Simulation summary

Q: What does LDA give for a (001) slab of CaLaAgSe3 in P21/m, #11 (17.9 Å thick film)?
A: The VBM depth below vacuum is 5.24 eV.

Task: estimate the rVV10 result for the Sb_S defect (site 7 of 8) in TiSn3S8 in P3m1, #156 (1-in-24 replacement).
Answer: substitution energy E_sub 1.99 eV

Experimentally, TbTiSi (P4/nmm) has a volume of 20.44 Å³/atom (diffraction).
Q: What does PBEsol give for TbTiSi in P4/nmm?
A: The mean atomic volume is 19.6 A^3/atom.

Q: What does LDA give for Mg2CuGa8 in Cmmm, #65?
A: The N(E) within ~0.4 eV of E_F is 0.365 states/eV per atom.

Task: estimate the OFR2 result for NaGeBiTe3 in P3m1 (remark: doubtful: it includes the strain energy of another functional's geometry).
Answer: E_form -0.39 eV per atom

Task: estimate the HSE06 result for ScRu2Ge2 in I4/mmm, #139.
Answer: N(E) within ~0.4 eV of E_F 0.370 states/eV per atom

Task: estimate the r²SCAN result for La2AsTe in Pmmn.
Answer: Debye temperature derived from elastic moduli 247.6 K

Q: What does r²SCAN give for a (001) slab of Co2Pd3Ni4 in C2/m, #12 (16.5 Å thick film)?
A: The electron work function is 4.78 eV.

Task: estimate the DD-PBE0 result for the Co_Mg defect in rock-salt MgSe (1-in-27 replacement).
Answer: computed highest occupied to lowest unoccupied eigenvalue gap 2.468 eV, total spin magnetic moment of the cell 3 Bohr magnetons and maximum atom-resolved spin moment 2.473 Bohr magnetons

Q: What does HSE06 give for a (110) slab of HgTl in Pm-3m, #221 (10.6 Å thick film) (remark: doubtful)?
A: The electron work function is 3.72 eV.

Q: What does r2SCAN+rVV10 give for Zr2TaRh in P4/mmm, #123?
A: The E_form is -0.39 eV per atom.

Task: estimate the HSE03 result for a (110) slab of BaSrIn in F-43m, #216 (8.6 Å thick film).
Answer: electron work function 2.66 eV